First-principles data

compound & symmetry & system & method & remark & calculated smallest direct gap [eV] & measured \\
\hline
trigermanium tetranitride & I-43d, no. 220 & [110] axis strained uniaxially by -1.2% & HSE06@PBE & - & 3.371 & - \\
CGeO4 & Cc, no. 9 & constrained to the SiCO4 lattice & PBE0@PBE & - & 7.537 & - \\
HfO2 & P42/nmc & - & GW (G0W0@PBE) & - & 6.450 & HfO2 (phase not stated): smallest direct gap 5.9 eV \\
cubic double perovskite CaO6Sr2W & - & at p = 6 GPa & PBEsol & - & 2.982 & CaO6Sr2W (double perovskite, P21/c) at ambient pressure: band gap 3.51 eV (powder, optical gap quoted from earlier work) \\
Mo4S4SeTe3 & Pm, no. 6 & under biaxial strain of +0.5% in the (001) plane & r2SCAN & - & 1.132 & - \\
GeO6Si2 & C2, no. 5 & under biaxial strain of +1.2% in the (001) plane & HSE06 & - & 6.888 & - \\
AsLaO3 & P21/m, no. 11 & - & HSE06 & - & 3.949 & - \\
Cd2SeTe & P3m1, no. 156 & - & HSE06@PBE & - & 0.855 & - \\
CdI2-type stannic selenide & - & [0001] axis strained uniaxially by -0.75% & PBE+D3(BJ) & - & 0.738 & unstrained SnSe2 (CdI2 type, P-3m1): smallest direct gap 1.97 eV (single crystal, 77 K, allowed direct transitions, optical absorption edge) \\
N8Si3Zr3 & R-3m, no. 166 & - & SCAN & - & 1.952 & - \\
YAuO2 & P63/mmc & - & HSE06@PBE & - & 3.533 & - \\
cesium rubidium chloride (CsRbCl2) & P4/mmm, no. 123 & - & PBEsol & - & 4.907 & - \\
tin lead silicide (SnPbSi14) & P-42m, no. 111 & constrained to the SnGeSi14 lattice & SCAN & doubtful: the gap is so narrow that the bands may be crossed or inverted & 0.065 & - \\
cadmium mercury zinc sulfide (CdHgZnS3) & P3m1, no. 156 & +2.25% [1-100]/[11-20] shear strain & PBEsol & - & 0.468 & - \\
manganese metatitanate & R3c, no. 161 & under biaxial strain of +1.5% in the (0001) plane & mBJ & - & 1.855 & - \\
barium calcium titanium oxide (BaCaTi2O6) & P4/mmm, no. 123 & under biaxial strain of -2.4% in the (110) plane & PBEsol & - & 1.896 & - \\
indium gallium aluminum oxide (InGa2AlO6) & R3, no. 146 & [1-100] axis strained uniaxially by +0.5% & HSE06@PBE & - & 4.530 & - \\
barium strontium hafnium oxide (BaSrHf2O6) & P4/mmm, no. 123 & - & LDA & - & 3.569 & - \\
Sb4Se3Te3 & - & sheet, +4.5% biaxial strain in its plane & LAK & - & 1.064 & - \\
scandium lutetium tantalum oxide (ScLuTa2O8) & P2, no. 3 & - & HSE06 & - & 5.783 & - \\
BaCdFSb & P4/nmm, no. 129 & constrained to the BaCdAsF lattice & PBE & - & 0.361 & - \\
magnesium titanium trioxide & P4mm, no. 99 & - & GW (G0W0@PBEsol) & - & 5.096 & MgTiO3 (R-3): band gap 3.7 eV (298 K) \\
Ge7Si & C2/m, no. 12 & - & HSE06@PBE & - & 0.749 & - \\
AlBN2 & P-6m2, no. 187 & - & r²SCAN+rVV10 & - & 2.311 & - \\